Computed values

## LiIn3 (Pm-3m, cubic)
PET-OMAD-S (machine-learned potential) results
shear modulus (Hill average): 14.17 GPa
Young's modulus (Hill average): 37.99 GPa
elastic constant C11: 58.98 GPa
elastic constant C12: 29.96 GPa
elastic constant C44: 13.95 GPa
Poisson's ratio (Hill average): 0.340

## GeNbO4 (R-3m, rhombohedral)
MACE-MPA-0 (machine-learned potential) results
shear modulus (Hill average): 76.63 GPa
Young's modulus (Hill average): 204.3 GPa
elastic constant C11: 334.1 GPa
elastic constant C12: 140.2 GPa
elastic constant C13: 163.8 GPa
elastic constant C33: 243.2 GPa

## Co2TiWO8 (Amm2, orthorhombic)
PET-OMat-S (machine-learned potential) results
remark: not the ground state
shear modulus (Hill average): 33.90 GPa
Young's modulus (Hill average): 85.96 GPa

## W3MoO12 (P4/mmm, tetragonal)
PET-MAD-S 1.6 (machine-learned potential) results
shear modulus (Hill average): 116.7 GPa
Young's modulus (Hill average): 297.2 GPa
elastic constant C11: 566.5 GPa
elastic constant C12: 44.07 GPa
elastic constant C13: 44.84 GPa
elastic constant C33: 564.9 GPa

## rocksalt NaCl (Fm-3m, cubic)
PBE+D3 results
shear modulus (Hill average): 15.31 GPa
Young's modulus (Hill average): 37.84 GPa
elastic constant C11: 50.80 GPa
elastic constant C12: 10.39 GPa
elastic constant C44: 12.70 GPa
observed: shear modulus 14.71 GPa (300 K), Young's modulus 40.1 GPa, C11 48.7 GPa (single crystal, 298 K, adiabatic), C12 12.88 GPa (NaCl type, single crystal, 300 K), C44 12.87 GPa (cubic, single crystal, 298 K)

## La2PtZnGe2 (P-6m2, hexagonal)
PET-OMAD-S (machine-learned potential) results
shear modulus (Hill average): 40.60 GPa
Young's modulus (Hill average): 104.3 GPa
elastic constant C11: 167.9 GPa
elastic constant C12: 73.79 GPa
elastic constant C13: 50.55 GPa
elastic constant C33: 88.84 GPa

## SiSn (C2/m, monoclinic)
GFN1-xTB (tight binding) results
shear modulus (Hill average): 24.81 GPa
Young's modulus (Hill average): 66.18 GPa
Poisson's ratio (Hill average): 0.334
Vickers hardness (empirical estimate): 3.747 GPa
longitudinal speed of sound in a polycrystal: 4.685 km/s
transverse speed of sound in a polycrystal: 2.341 km/s

## As2FeAlO6 (R3m, rhombohedral)
PET-OMat-S (machine-learned potential) results
shear modulus (Hill average): 30.75 GPa
Young's modulus (Hill average): 82.86 GPa

## MgPbAl4O8 (F-43m), on the lattice of MgCdAl4O8
MACE-MPA-0 (machine-learned potential) results
shear modulus (Hill average): 45.38 GPa
Young's modulus (Hill average): 127.0 GPa
elastic constant C11: 264.1 GPa
elastic constant C12: 181.9 GPa
elastic constant C44: 48.48 GPa
Poisson's ratio (Hill average): 0.399

## TaCrH (Amm2, orthorhombic)
MACE-MPA-0 (machine-learned potential) results
shear modulus (Hill average): 81.45 GPa
Young's modulus (Hill average): 215.3 GPa
Poisson's ratio (Hill average): 0.321
longitudinal speed of sound in a polycrystal: 5.030 km/s
transverse speed of sound in a polycrystal: 2.580 km/s
elastic Debye temperature: 391.9 K

## Co3Ni2Si10 (R-3m)
PET-OMat-S (machine-learned potential) results
shear modulus (Hill average): 55.17 GPa
Young's modulus (Hill average): 148.2 GPa
elastic constant C11: 239.1 GPa
elastic constant C12: 120.9 GPa
elastic constant C13: 112.6 GPa
elastic constant C33: 243.7 GPa

## NbRuB (P-62m)
PET-OMat-S (machine-learned potential) results
shear modulus (Hill average): 114.7 GPa
Young's modulus (Hill average): 300.0 GPa
elastic constant C11: 433.4 GPa
elastic constant C12: 153.9 GPa
elastic constant C13: 226.0 GPa
elastic constant C33: 288.2 GPa

## Sc2InGaO6 (P1, triclinic), P1 ordering, 57% unlike pairs
SevenNet-0 (machine-learned potential) results
shear modulus (Hill average): 44.31 GPa
Young's modulus (Hill average): 118.1 GPa
highest zone-centre vibration of the computed cell: 659.0 cm⁻¹
Poisson's ratio (Hill average): 0.333
longitudinal speed of sound in a polycrystal: 5.974 km/s
transverse speed of sound in a polycrystal: 2.990 km/s

## In2VCS (P-6m2)
PET-OMat-S (machine-learned potential) results
shear modulus (Hill average): 22.75 GPa
Young's modulus (Hill average): 61.97 GPa
elastic constant C11: 134.6 GPa
elastic constant C12: 73.50 GPa
elastic constant C13: 25.79 GPa
elastic constant C33: 156.3 GPa

## B2AlN3 (I-4m2, tetragonal)
DFT (PBE) results
shear modulus (Hill average): 221.4 GPa
Young's modulus (Hill average): 529.9 GPa
elastic constant C11: 651.5 GPa
elastic constant C12: 39.11 GPa
elastic constant C13: 163.2 GPa

## cubic diamond (C)
Tersoff (force field) results
shear modulus (Hill average): 571.7 GPa
Young's modulus (Hill average): 1202 GPa
elastic constant C11: 1088 GPa
elastic constant C12: 125.2 GPa
elastic constant C44: 641.3 GPa
Poisson's ratio (Hill average): 0.051
observed: shear modulus 536 GPa (diamond, treated as isotropic solid), Young's modulus 1000 GPa (diamond, 298 K), C11 1076 GPa (diamond, single crystal, 298 K, adiabatic), C12 125.2 GPa (cubic, 298 K), C44 578 GPa (diamond, single crystal, 298 K), Poisson's ratio 0.07 (diamond, CVD)

## GdAlO3 (P3m1, trigonal)
rigid-ion Morse (force field) results
remark: doubtful: it relaxed to a cell whose proportions differ from the given one's by over 8%
shear modulus (Hill average): 36.99 GPa
Young's modulus (Hill average): 99.96 GPa
elastic constant C11: 211.7 GPa
elastic constant C12: 120.9 GPa
elastic constant C13: 60.96 GPa
elastic constant C33: 142.6 GPa
observed: GdAlO3 (perovskite, Pnma): shear modulus 120 GPa (isotropic aggregate value)

## alpha-Sn (Fd-3m)
GFN1-xTB (tight binding) results
shear modulus (Hill average): 16.06 GPa
Young's modulus (Hill average): 44.16 GPa
elastic constant C11: 74.84 GPa
elastic constant C12: 50.67 GPa
elastic constant C44: 19.44 GPa
Poisson's ratio (Hill average): 0.375
observed: C11 69 GPa (cubic, single crystal), C12 33 GPa (inelastic neutron scattering data), C44 36.2 GPa (semiconducting form); Sn (I41/amd): Young's modulus 44.3 GPa (298 K, commercially pure); Sn (body-centred tetragonal, I41/amd): shear modulus 19 GPa; Sn (tetragonal, I41/amd): Poisson's ratio 0.33 (298 K)

## cubic GaAs
DFT (PBE) results
shear modulus (Hill average): 39.60 GPa
Young's modulus (Hill average): 97.95 GPa
elastic constant C11: 99.37 GPa
elastic constant C12: 43.36 GPa
elastic constant C44: 49.95 GPa
Poisson's ratio (Hill average): 0.237
observed: shear modulus 46.6 GPa, Young's modulus 117 GPa, C11 118.77 GPa (zincblende, single crystal, 298 K, adiabatic), C12 53.72 GPa (single crystal, 300 K), C44 59.4 GPa (zinc blende), Poisson's ratio 0.29 (sphalerite)

## Ag2Cu3NiSn2 (Pm, monoclinic)
PET-OMat-S (machine-learned potential) results
shear modulus (Hill average): 27.25 GPa
Young's modulus (Hill average): 74.84 GPa

## PbSnPCl (R3m)
PET-OMat-S (machine-learned potential) results
shear modulus (Hill average): 13.97 GPa
Young's modulus (Hill average): 35.53 GPa
elastic constant C11: 62.15 GPa
elastic constant C12: 20.18 GPa
elastic constant C13: 18.65 GPa
elastic constant C33: 23.65 GPa

## MgCd2Cu2HgO6 (Cm)
SevenNet-l3i5 (machine-learned potential) results
shear modulus (Hill average): 17.54 GPa
Young's modulus (Hill average): 49.55 GPa
Poisson's ratio (Hill average): 0.412
longitudinal speed of sound in a polycrystal: 4.270 km/s
transverse speed of sound in a polycrystal: 1.650 km/s
elastic Debye temperature: 228.7 K

## rocksalt LaN (Fm-3m, cubic)
DFT (PBEsol) results
shear modulus (Hill average): 69.24 GPa
Young's modulus (Hill average): 176.3 GPa
elastic constant C11: 220.2 GPa
elastic constant C12: 84.23 GPa
elastic constant C44: 70.08 GPa
Poisson's ratio (Hill average): 0.273

## Ba2InSbO6 (P4/mmm, tetragonal)
r2SCAN meta-GGA results
shear modulus (Hill average): 85.27 GPa
Young's modulus (Hill average): 212.5 GPa
elastic constant C11: 279.9 GPa
elastic constant C12: 88.55 GPa
elastic constant C13: 75.28 GPa